Simulation summary

formula & space group & case & functional & remark & calculated band gap [eV] & expt. \\
\hline
Y3AlN4 & R-3m & (11-20) surface, 6.7 Å film & PBEsol & - & 1.13 & - \\
(112̄0) SnGeSeTe surface & #160 & 4.2 Å film & MS2 & - & 1.06 & - \\
ZnO (zinc oxide) & - & slab cut parallel to the (101̄0) plane, about 11 Å thick, with Cd for the outermost Zn & HSE06@PBE & - & 1.98 & - \\
(112̄0) Ti₂Pt₂GeSi surface & #160 & 8.3 Å film & PBEsol & doubtful: the gap is so narrow that the bands may be crossed or inverted & 0.08 & - \\
intermetallic NaBaBi & #189 & - & HSE03 & - & 0.81 & - \\
Cu₄BrCl₃ & #215 & - & HSEsol & - & 2.27 & - \\
aluminum gallium sulfide (AlGaS₃) & #161 & - & HSE06 & - & 2.43 & - \\
Ag2ZnSiS4 & Pc & - & r²SCAN & - & 2.25 & band gap 3.28 eV (monoclinic, direct) \\
PtS-type platinum(II) oxide & - & - & r²SCAN & - & 0.00 & PtO (phase not stated): band gap 1.3 eV (anodic passive film on the metal) \\
GeO₂ (germanium dioxide) & - & slab cut parallel to the (001) plane, about 9 Å thick, with Te for the outermost O & PBEsol & - & 0.00 & - \\
Ge₃SnSi₂N₈ & #1 & - & GLLB-SC & - & 3.22 & - \\
ZrSiS (zirconium silicon sulfide) & #129 & (100) surface, 3.5 Å film & PBEsol & - & 0.00 & bulk ZrSiS (tetragonal layered, P4/nmm): band gap 0 eV (metallic, no gap) \\
MgGeN₂ (magnesium germanium nitride) & #156 & (112̄0) surface, 8.0 Å film & HSE06@PBE & - & 2.06 & MgGeN2 (Pna21): band gap 4.28 eV (film, optical transmittance) \\
HfTiO₄ (hafnium titanate) & #31 & - & PBE & - & 3.45 & HfTiO4 (orthorhombic, Pbcn): optical gap 3.42 eV (nanostructure, nanocrystalline sputtered film, allowed indirect transition, optical transmission) \\
(0001) SiGe surface & #166 & 12.9 Å film, hydrogen-capped & PBE0@PBE & - & 2.24 & Si0.5Ge0.5 (alloy, amorphous): optical gap 1.45 eV (film, hydrogenated a-Si,Ge:H, about 50 at.% Ge, glow discharge, Tauc plot) \\
chromium tin oxide (CrSnO₄) & #65 & - & HSEsol & doubtful: the step to a band edge, which was taken from another method's bands, may not hold here & 0.00 & - \\
YAlO₃ (yttrium orthoaluminate) & #167 & (112̄0) surface, 10.5 Å film & WC & - & 4.15 & - \\
(010) In₃PSb₂ surface & #44 & 20.1 Å film & PBEsol & - & 0.16 & - \\
Sn₂GeSiO₈ & #5 & - & PBE0 & - & 5.31 & - \\
zirconium niobium oxide (ZrNbO₄) & #115 & - & PBE & - & 0.00 & - \\
(112̄0) CdHgSeTe surface & #160 & 8.9 Å film & PBEsol & - & 0.81 & - \\
(110) β-silicon carbide surface & - & 9.2 Å film, hydrogen-capped & HSE06@PBE & - & 2.98 & bulk SiC (3C, F-43m): band gap 2.2 eV (bulk) \\
(0001) trigonal tellurium surface & #154 & 7.9 Å film & HSE06 & - & 0.00 & bulk Te (P3121): band gap 0.33 eV (298 K) \\
spinel hafnium(IV) nitride & - & - & HSE06 & - & 1.90 & Hf3N4 (cubic (c-Hf3N4), I-43d): band gap 1.8 eV \\